Computed values

When SnSeS (space group P-4m2) is calculated with r²SCAN+D3(BJ), the shear modulus (VRH average) is 13.74 GPa, the E_VRH is 35.42 GPa, the stiffness matrix element C11 is 97.43 GPa, the stiffness matrix element C12 is 4.56 GPa and the stiffness matrix element C13 is 16.44 GPa.
We ran SevenNet-0+D3(BJ) (machine-learned potential) on PSF3 (space group Pmn21) (remark: doubtful: it relaxed to a cell whose proportions differ from the given one's by over 8%) and found that its K_0 is 8 GPa.
We ran r²SCAN+D3(BJ) on MoTiS4 (space group P-6m2, #187) (+2% (0001) biaxial strain) and found that its atomic volume is 19.0 A^3/atom.
When MnK2CsSe4 (space group I-42m, #121) (120° spin spiral) is calculated with AM05, the computed band-gap energy is 0.68 eV.
When β-Cu2BaS2 is calculated with vdW-DF-cx (remark: without LO-TO splitting), the highest-frequency Γ mode without LO–TO splitting is 297 1/cm.
When LiCN (space group Pnma, #62) (sheared by +2.4% between the [001] and [010] axes) is calculated with DFT-HSE06, the effective mass of electrons is 1.33 m₀.
When GaPt3Y4 (space group Pmm2, #25) (+2% equibiaxial strain in (001), other strain components zero) is calculated with DFT-HSE06, the computed band-gap energy is 0.00 eV.
When Ni4RuTa (space group F-43m, #216) is calculated with PBEsol+SOC, the magnetic moment per atom is 0.18 Bohr magnetons per atom.
When Ba2Al3FeO8 (space group P3) is calculated with OFR2, the ΔH_f is -2.77 eV/atom.
When Pt3MnSe8 (space group C2/m, #12) is calculated with r²SCAN+rVV10, the density is 8.296 g/cc, the average nearest-neighbor distance ⟨d_NN⟩ is 2.513 Å, the a is 10.72 Å, the unit-cell edge length b is 7.407 Å, the cell parameter along the c axis is 8.345 Å and the conventional-cell β is 129.8 °.
When Zr3TiSSe7 (space group P3m1, #156) (+2.4% (0001) biaxial strain) is calculated with HSE06+D3, the computed direct band gap is 0.959 eV, the E_strain is 12.25 meV atom⁻¹ and the avg. in-plane stress (+ = tension) is 3.094 GPa.
When Sb2InSn (space group P4/mmm, #123) (-1% (001) biaxial strain) is calculated with DFT-PBEsol, the atomic volume is 27.3 A^3/atom.
When TaNi3 (space group Pmmn) (-1% biaxial strain in the (001) plane) is calculated with DFT-PBEsol, the atomic volume is 11.8 A^3/atom. When unstrained TaNi3 (Pmmn) is measured, the volume is 12.22 Å³/atom (diffraction).
When SnHfSe2Te2 (space group P3m1, #156) (lattice fixed to that of HfTiSe2Te2) is calculated with r²SCAN+D3(BJ), the average nearest-neighbor distance ⟨d_NN⟩ is 2.749 Å and the average nearest-neighbor distance at the 6-coordinate Sn site is 2.784 Å.
We ran TASK on Al4ZnAs4S (space group R3m, #160) and found that its computed direct band gap is 2.770 eV.
We ran DFT (LDA) on CoI3 (space group C2/m) (+1.6% uniaxial strain along [010], other dimensions held) and found that its reciprocal of the direction-averaged inverse hole effective mass is 1.332 m₀, its E_strain is 1.712 meV atom⁻¹ and its uniaxial stress (tension positive) is 1.200 GPa.